Calculated properties

## boron nitride (space group F-43m)
LAK results
atomic volume: 6.0 Å³ per atom
expt.: volume = 5.91 Å³/atom (diffraction)

## Co6Zn3Si2Ge (space group Cmmm), +1% (001) biaxial strain
SevenNet-0 (machine-learned potential) results
lowest Γ-point phonon frequency excluding acoustic modes (imaginary reported as negative): 71.61 1/cm

## YCuAu2 (space group I4/mmm)
DFT (r2SCAN) results
E_f: -0.54 eV per atom

## In2Al5As7 (space group R3m)
DFT-LDA results
average electron effective mass: 0.06 m_0

## RbCuTe (space group P-6m2), using the KCuTe cell parameters
GW (G0W0 from PBEsol) results
theoretical band gap: 1.48 eV

## InAlP2 (space group P-4m2)
DFT (r2SCAN) results
density: 3.677 g/cm³
mean distance to the closest neighbouring atom: 2.443 angstrom
length of lattice vector a: 4.018 angstrom
c-axis length: 11.40 angstrom
P-site bond length averaged over the 4 nearest neighbours: 2.465 angstrom

## oxide argyrodite Li6PO5Br
DFT (PBEsol) results
theoretical band gap: 5.29 eV

## HgBeS2 (space group Cm)
PET-OMat-S (machine-learned potential) results
lowest Γ-point phonon frequency excluding acoustic modes (imaginary reported as negative): 24.56 1/cm